First-principles data

Crystal  Symmetry  Case  Functional  Result  experimental value
β-TeVO$_{4}$  P2$_{1}$/c  -  PBE+U  a 5.141 angstrom; unit-cell parameter b 5.044 angstrom; cell parameter along the c axis 12.80 angstrom; lattice angle β of the conventional cell 106.4 degrees  a = 4.379, b = 13.502, c = 5.446 Å (beta, monoclinic zigzag chain, single crystal, P21/c setting, crystal structure determination, on the paper's own axes)
ordered Cd$_{0.5}$Zn$_{0.5}$S  P3m1  -  GGA-PBEsol  a 3.937 angstrom; cell parameter along the c axis 6.532 angstrom; crystal density 4.581 g/cc; average nearest-neighbor distance 2.373 angstrom; minimum distance from Cd to any other atom 2.485 angstrom  -
Zn$_{2}$Ge$_{2}$AsP$_{3}$  C2  -  r²SCAN  a 12.14 angstrom; unit-cell parameter b 5.492 angstrom; cell parameter along the c axis 5.511 angstrom; crystal density 4.493 g/cc; average nearest-neighbor distance 2.352 angstrom; lattice angle β of the conventional cell 116.8 degrees  -
SnGe$_{2}$N$_{4}$  R3m  +1.6% (0001) biaxial strain  GGA-PBE  a 6.165 angstrom; cell parameter along the c axis 14.95 angstrom; crystal density 6.481 g/cc; average nearest-neighbor distance 2.021 angstrom; shortest N–neighbor distance in the first coordination shell 1.975 angstrom; largest N–ligand distance in the first coordination shell 2.171 angstrom  -
ordered CdSe$_{0.5}$Te$_{0.5}$  P$\bar{6}$m2  -  GGA-PBE  a 4.196 angstrom; cell parameter along the c axis 6.913 angstrom; crystal density 6.797 g/cc; average nearest-neighbor distance 2.951 angstrom; shortest Te–neighbor distance in the first coordination shell 3.028 angstrom; largest Te–ligand distance in the first coordination shell 3.028 angstrom  -
Co$_{2}$Pt$_{2}$GeSi$_{3}$  Pm  +2.4% (001) biaxial strain  GGA-PBEsol  a 5.417 angstrom; unit-cell parameter b 3.530 angstrom; cell parameter along the c axis 5.790 angstrom; crystal density 9.974 g/cc; average nearest-neighbor distance 2.361 angstrom; shortest Co–neighbor distance in the first coordination shell 2.334 angstrom  -
TaLuO$_{4}$  P2/c  -3% (001) biaxial strain  GGA-PBE  a 4.856 angstrom; unit-cell parameter b 5.582 angstrom; cell parameter along the c axis 5.343 angstrom; crystal density 9.660 g/cc; average nearest-neighbor distance 1.970 angstrom; shortest Lu–neighbor distance in the first coordination shell 2.185 angstrom  TaLuO4 (M'-type fergusonite, P2/a, P2/c): a = 5.237, b = 5.424, c = 5.058 Å (ceramic, P2/a setting, powder XRD, on the paper's own axes); unstrained TaLuO4 (phase not stated): density 9.75 g/cm³
Ag$_{2}$AsO$_{3}$F  C2/c  uniaxial strain ∥ [100]: -3%  GGA-PBEsol  a 9.474 angstrom; unit-cell parameter b 5.465 angstrom; cell parameter along the c axis 15.28 angstrom; crystal density 6.037 g/cc; average nearest-neighbor distance 1.880 angstrom; shortest Ag–neighbor distance in the first coordination shell 2.270 angstrom  -
Pb$_{3}$Eu  P4/mmm  -  GGA-PBEsol  a 4.858 angstrom; cell parameter along the c axis 4.826 angstrom; crystal density 11.28 g/cc; average nearest-neighbor distance 3.424 angstrom; shortest Eu–neighbor distance in the first coordination shell 3.424 angstrom; largest Eu–ligand distance in the first coordination shell 3.435 angstrom  -
Sc4InN5  R-3m  -0.8% biaxial strain in the (0001) plane  GGA-PBE  a 3.205 angstrom; cell parameter along the c axis 39.42 angstrom; crystal density 5.180 g/cc; average nearest-neighbor distance 2.258 angstrom; shortest In–neighbor distance in the first coordination shell 2.319 angstrom; largest In–ligand distance in the first coordination shell 2.319 angstrom  -
PbGe$_{2}$SiO$_{8}$  Imm2  pressure: 4 GPa  LDA  a 6.208 angstrom; unit-cell parameter b 6.376 angstrom; cell parameter along the c axis 5.905 angstrom; crystal density 7.225 g/cc; average nearest-neighbor distance 1.836 angstrom; average of the 6 shortest interatomic distances from the Pb site 2.073 angstrom  -
PbZrO3  P4mm  -0.75% biaxial strain in the (001) plane  GGA-PBEsol  a 4.083 angstrom; cell parameter along the c axis 4.288 angstrom; crystal density 8.048 g/cc; average nearest-neighbor distance 2.125 angstrom; shortest Zr–neighbor distance in the first coordination shell 1.969 angstrom; largest Zr–ligand distance in the first coordination shell 2.320 angstrom  unstrained PbZrO3 (Pbam): density 8.3 g/cm³